R-Nb2O5 (No. 12), -1% strain applied along the [001] axis / HSE06 / volume 13.8 A^3/atom [measured: unstrained Nb2O5 (C2/m): volume 14.64 Å³/atom (diffraction)]